formula	space group	system	experiment	theory	result
ordered Cs0.5Li0.5BC7	Pmm2	-	-	DFT-r2SCAN	K0 114 GPa
Ca-Rh-Zn compound CaRh2Zn3	P6/mmm	(21-30)-oriented surface	-	DFT-PBEsol	surface formation energy 1.41 J m⁻²
LaYTeO6	P321	-	-	DFT-HSE06	computed direct band gap 5.25 eV
Bi3Ga5O12	C2/c	-	-	DFT-HSE06	computed VBM–CBM gap 3.29 eV
Zn2Ge3O8	Pmn21	-	Zn2Ge3O8 (P4332): volume = 10.65 Å³/atom (diffraction)	DFT-r2SCAN	volume per atom 10.0 Å³ per atom
anti-NiAs-type rhodium monoboride	-	-	-	DFT-r2SCAN	shear modulus 114 GPa; modulus of elasticity 304 GPa
Ba4Ge3O10	C2	-	-	DFT-r2SCAN	K0 58 GPa
In7GaP8	F-43m	-	-	r2SCAN+rVV10	volume per atom 24.8 Å³ per atom
GeSi15C16	Pm	-	-	r2SCAN+rVV10	volume per atom 10.4 Å³ per atom
Co-Pd-Pt compound CoPd2Pt2	P2/m	-	-	DFT-r2SCAN	magnetic moment 0.71 μB per atom
Ca3MgTe4O16	P2	neutral v_O center	-	DFT-r2SCAN	net magnetic moment of the vacancy supercell relative to the pristine supercell 0.00 μB
calcite-type scandium borate	-	-	-	DFT-r2SCAN	enthalpy of formation -3.27 eV atom⁻¹
Al5As3S3	Pmc21	Ge on As's site	-	r2SCAN+rVV10, against HSE06's band edges	acceptor level position above Ev 0.92 eV; depth of the deepest CTL from the closest band edge 0.92 eV; acceptor-related photoluminescence band maximum ħω_max 1.99 eV; classical energy barrier to non-radiative capture at the defect 3.48 eV
Ca3Al2Ge3O12	Ia-3d	Mg_i center	-	r2SCAN, against HSE06's band edges	donor CTL below the CB minimum 1.88 eV; depth of the deepest CTL from the closest band edge 1.88 eV
CuSbTe	P-3m1	(11-23) surface	-	DFT-r2SCAN	surface formation energy 0.31 J m⁻²
V5B2HSe	I4/mcm	face: (0 0 1)	-	DFT-r2SCAN	proportion of the equilibrium crystal habit covered by {001} faces 31 %